[DFT-r2SCAN] RuV₅Si₂ in P-4m2, No. 115: V/N = 13 Å³/atom
[DFT-PBEsol] Pb₂SrSe₃ in Immm, No. 71: V/N = 29 Å³/atom
[EAM (force field)] CuAg₆ in R-3, No. 148: V/N = 16 Å³/atom
[BEEF-vdW] SnRb₂Cl₄ in C2/m, No. 12: V/N = 34 Å³/atom
[DFT-r2SCAN] CsO₃Cl in R3m, No. 160: V/N = 20 Å³/atom; vs experimental value: volume = 19.67 Å³/atom (298 K, diffraction)
[HSE06+D3(BJ)] Ti₂TaSe₆ in C2/m, No. 12, (001) plane strained biaxially by -2.4%: V/N = 20 Å³/atom
[DFT-HSE06] MnCuO₂ in P-1, No. 2, under uniaxial strain of -2% in the [100] direction: V/N = 12 Å³/atom; vs experimental value: unstrained MnCuO2 (C2/m): volume = 11.38 Å³/atom (diffraction)
[rVV10] C₂H₄N₂S₂ in P2₁/c, No. 14: V/N = 12 Å³/atom
[HSEsol] Ti3Mo4 in I4/mmm: V/N = 15 Å³/atom
[CHGNet 0.3.0 (machine-learned potential)] HMnOI in Pmc21, -2% biaxial strain in the (010) plane: V/N = 18 Å³/atom
[DFT-PBEsol] Nb7Ni6 in R-3m, +2% uniaxial strain along [1-100]: V/N = 14 Å³/atom
[rVV10] C₆H₉NO₄S in P2₁/c, No. 14: V/N = 10 Å³/atom; vs experimental value: volume = 9.81 Å³/atom (223 K, diffraction)
[PET-OMat-S (machine-learned potential)] Pt₆TiCa in P4/mmm, No. 123: V/N = 16 Å³/atom
[DFT-r2SCAN] Zn₅Pd₄Ir in P4/mmm, No. 123: V/N = 14 Å³/atom
[DFT-HSE06] LiAg₄Sc₅ in P4/mmm, No. 123: V/N = 20 Å³/atom
[DFT-r2SCAN] Cu₂Y₂Li in P4/mbm, No. 127, at p = 8 GPa: V/N = 19 Å³/atom
[vdW-DF-C09] cubic perovskite barium metaplumbate: V/N = 16 Å³/atom; vs experimental value: BaPbO3 (C2/m): volume = 15.47 Å³/atom (diffraction)
[DFT-PBEsol] SnCu₂S₂Te in Imm2, No. 44: V/N = 22 Å³/atom
[PET-OMAD-S+D3(BJ) (machine-learned potential)] tetragonal CHN: V/N = 12 Å³/atom
[AM05] Sc₅Sb₄Se in I4/m, No. 87: V/N = 24 Å³/atom
[r2SCAN+rVV10] molybdenum trioxide in Cmcm, No. 63: V/N = 12 Å³/atom; vs experimental value: MoO3 (Pnma): volume = 12.69 Å³/atom (diffraction)
[DFT-PBEsol] Rb4AgI5 in Immm: V/N = 43 Å³/atom
[DFT-PBEsol] bcc vanadium, under uniaxial strain of +1.5% in the [111] direction: V/N = 13 Å³/atom; vs experimental value: unstrained V (Im-3m): volume = 13.78 Å³/atom (diffraction)
[SOGGA] Cs2RbLaF6 in Fm-3m: V/N = 24 Å³/atom
[rev-vdW-DF2] silicon diselenide in C222₁, No. 20: V/N = 28 Å³/atom; vs experimental value: SiSe2 (Ibam): volume = 28.28 Å³/atom (diffraction)
[MS0] Na₂BrI in Imma, No. 74: V/N = 30 Å³/atom
[MACE-MPA-0 (machine-learned potential)] MoCsSO₆ in P312, No. 149: V/N = 16 Å³/atom
[DFT-PBEsol] CoMo₅Ti₂ in Pmmm, No. 47, under uniaxial strain of +3% in the [100] direction: V/N = 15 Å³/atom
[DFT-r2SCAN] Sn₂Pd₇InAu₂ in Cm, No. 8: V/N = 17 Å³/atom
[DFT-r2SCAN] PdScSb₂ in P4/nmm, No. 129: V/N = 22 Å³/atom
[AM05] TiSi2-type Al₂Ru, under uniaxial strain of +1.2% in the [010] direction: V/N = 14 Å³/atom
[DFT-PBEsol] SnIn₂Se in Pmm2, No. 25: V/N = 32 Å³/atom